Formula, Space group, System, experimental value, Theory, Remark, Net magnetic moment [μB/atom]
intermetallic Fe₄NiGa₂, No. 166, "+1.5% (0001) biaxial strain, out-of-plane dimension fixed", -, r2SCAN, -, 1.46
MnRh, Pm-3m, -, -, WC, -, 2.04
intermetallic MnGa₂, No. 123, -, -, optPBE-vdW, -, 0.47
Ca₂MnSbO₆, No. 12, -, -, LDA, not the ground state, 0.40
scandium titanium tantalum oxide ScTiTa₂O₈, No. 3, fixed LuScTa₂O₈ cell, -, mBEEF, -, 0.08
intermetallic Mn₃CoNi₁₂, No. 123, -, -, vdW-DF2, -, 1.11
CuS2O7, P-1, -, -, AM05, "doubtful: a missing or small moment may come from starting with too little spin, or none", 0.00
intermetallic VCd₃, No. 221, "ε_[110] = -1.5%, uniaxial", -, LDA, "not the ground state; doubtful: the cells may be in different spin or electronic states, so their differences needn't come from the stated change", 0.00
intermetallic Mn₃Co₃Ni₄, No. 156, -, -, PBEsol, -, 0.55
manganese gold antimonide MnAu₅Sb, No. 123, -, -, HSE06, -, 0.66
TiCoCuIr, F-43m, -, -, revTPSS, -, 0.32
TiF3Cl, Pm-3m, -, -, LDA, "doubtful: the run may have ended in a false, metastable or unconverged electronic or spin state", 0.00
intermetallic MnFePtNi₅, No. 38, "uniaxially strained by +3% along [100], zero transverse strain", -, r2SCAN, -, 1.36
manganese rhodium cobalt germanide MnRhCoGe, No. 216, "ε_[111] = -2%, uniaxial", "MnRhCoGe (LiMgPdSn-type (Y-type) cubic Heusler, F-43m): saturation moment per atom = 1.225 μB (5 K, vibrating sample magnetometry up to 50 kOe)", AM05, -, 1.24
intermetallic MnAg₂Sn, No. 225, -, -, r2SCAN, -, 1.08
Mn₂IrCo₂PdGa₂, No. 115, at a pressure of 4 GPa, -, PBEsol, -, 1.13
MnFe3PdCo5, Pmm2, -, -, LDA, doubtful, 1.11
Sc2MnAgC, P4/mmm, -, -, r2SCAN, -, 0.00
intermetallic CoAgRu₆, No. 10, -, -, LDA (VWN), -, 0.16
Sr2Cr2O5, Pmmm, on the lattice of Sr2Ti2O5, -, r2SCAN, -, 0.67
NaSrFe2F7, Imma, -, -, r2SCAN, -, 0.00
pentavanadium octasulfide (V₅S₈), No. 12, -, -, r2SCAN, -, 0.69
Ni3AgCu4, P2/m, -, -, mBEEF, -, 0.18
Cr5Ir, P4/mmm, -1.5% biaxial strain in the (001) plane, -, r2SCAN, doubtful, 0.42